Simulation summary

| Crystal | Space group | System | Method | Remark | Result | lab value |
|---|---|---|---|---|---|---|
| PtGeTe | Pca21 | - | DFT (PBEsol) | - | mean atomic volume 20.4 A^3/atom | - |
| TiFe6Ge6 | Immm | - | DFT (PBEsol) | - | magnetic moment 0.63 Bohr magnetons per atom | - |
| Ni2AuAgIn4 | P2/m | - | r2SCAN meta-GGA | - | mean atomic volume 19.8 A^3/atom | - |
| In2ScN3 | P3m1 | - | r2SCAN0 | - | calculated band gap E_g 2.55 eV | - |
| MnCo3Ga2 | P-3m1 | at 1.5 GPa | DFT (PBEsol) | - | magnetic moment 0.72 Bohr magnetons per atom | - |
| Ba3As2S8 | P-3m1 | +1.5% biaxial strain in the (0001) plane, other dimensions held | r2SCAN meta-GGA | - | energy at which optical absorption first reaches 10 per micrometre 3.388 eV; reflectance at 589 nm 18.54 %; real part of the complex refractive index at 589 nm 2.512; k at 589 nm 0.024; real part of the complex refractive index at 193 nm 2.319; k at 193 nm 1.639 | - |
| Mg3Hg2Se5 | I-4m2 | biaxial ε_∥ = +1.5%, (001) plane | DFT (PBEsol) | - | mean atomic volume 27.4 A^3/atom | - |
| Ge2SeTe | Cm | - | r2SCAN-L | - | m_h* (harmonic average over directions) 0.475 m0; median optical transition energy E_med 2.790 eV | - |
| MgAg2SnSe4 | I-42m | -0.75% biaxial strain in the (110) plane | r2SCAN meta-GGA | - | strain energy 0.728 meV/atom; average in-plane stress (tensile positive) -0.550 GPa | - |
| InBi4Se7 | P-3m1 | biaxial ε_∥ = +2%, (0001) plane | HSE06+D3(BJ) | - | calculated band gap E_g 0.00 eV | - |
| ZrCo2P2 | P-3m1 | - | DFT-LDA | doubtful: it includes the strain energy of another functional's geometry | E_form -1.08 eV/atom | - |
| WTiSi2C4 | P3m1 | 40% unlike-species pairs, P3m1 ordering | r2SCAN meta-GGA | - | total energy minus that of the P3m1 configuration in which 20% of pairs are unlike 67.19 meV/atom | - |
| NpCo2Si2 | I4/mmm | - | r2SCAN meta-GGA | not the ground state | magnetic moment 0.80 Bohr magnetons per atom | - |
| Ca2MgAu2 | Immm | - | BEEF-vdW | - | E_form -0.67 eV/atom | - |
| BaMoH6 | R-3m | - | DFT (PBEsol) | - | density ρ 4.722 g/cm^3; average nearest-neighbor distance ⟨d_NN⟩ 1.922 Å; cell length a 5.572 Å; unit-cell edge length c 9.389 Å; average first-shell bond length around the H site 1.826 Å | - |
| C26H18N4Ni | Cmc21 | at 2 GPa | revPBE0 | doubtful: the k-mesh, or the interpolation on it, may be too coarse | calculated band gap E_g 2.61 eV | - |
| Na6AsPS8 | Pm | uniaxially strained by +1% along [001] | r2SCAN meta-GGA | doubtful | electron effective mass m* 2.03 m0 | - |
| Ag3ScGa2Se6 | I-4 | - | DFT (PBEsol) | - | electron effective mass m* 0.18 m0 | - |
| GaAl4N2As3 | I-4m2 | - | r2SCAN meta-GGA | - | Debye temperature Θ_D from the average sound velocity 486.3 K | - |
| Be4FeSi | F-43m | - | DFT (PBEsol) | - | bulk modulus B_0 181 GPa | - |
| Sc4Ag2LiAl | R-3m | - | PET-OMat-S (machine-learned potential) | - | mean atomic volume 20.3 A^3/atom | - |
| CsRbOsCl4Br2 | I-4m2 | - | DFT (PBEsol) | - | isotropic aggregate V_S 1.216 km s⁻¹; Debye temperature Θ_D from the average sound velocity 130.8 K | - |
| Y2SnC | P63/mmc | - | optB88-vdW | - | calculated band gap E_g 0.00 eV | - |
| La2RhCd4Ge2 | I4/mmm | - | DFT (PBEsol) | without LO-TO splitting | highest Γ-point phonon frequency 200 cm^-1 | - |
| LiVPtHg | F-43m | - | DFT (PBEsol) | - | mean atomic volume 14.9 A^3/atom | - |
| Ca4SnSiO8 | Cmmm | - | rigid-ion Morse (force field) | - | mean atomic volume 12.2 A^3/atom | - |
| AlGa | R-3m | biaxial ε_∥ = -1%, (0001) plane | r2SCAN meta-GGA | doubtful: the k-mesh, or the interpolation on it, may be too coarse; without LO-TO splitting | highest Γ-point phonon frequency 273 cm^-1 | - |
| Na2TlPSe4 | I-42m | keeping the Na2TlPS4 lattice | HSE06 hybrid DFT | - | average nearest-neighbor distance ⟨d_NN⟩ 2.465 Å; average first-shell bond length around the Se site 2.182 Å | - |
| YPd2Mg3 | P6/mmm | - | r2SCAN+rVV10 | doubtful: it includes the strain energy of another functional's geometry | E_form -0.54 eV/atom | - |
| Pd5AuCu8 | Amm2 | - | r2SCAN meta-GGA | doubtful: two programs disagree under PBEsol | unit-cell edge length c 22.60 Å | - |
| Cs2ReF6 | P-3m1 | - | DFT (PBEsol) | - | energy at which optical absorption first reaches 10 per micrometre 5.645 eV; reflectance at 589 nm 6.545 %; real part of the complex refractive index at 589 nm 1.688; k at 589 nm 0.000; real part of the complex refractive index at 193 nm 1.153; k at 193 nm 0.256 | - |
| LaPO4 | I41/a | - | r2SCAN meta-GGA | - | mean atomic volume 12.3 A^3/atom | LaPO4 (P21/c): volume = 12.66 Å³/atom (diffraction) |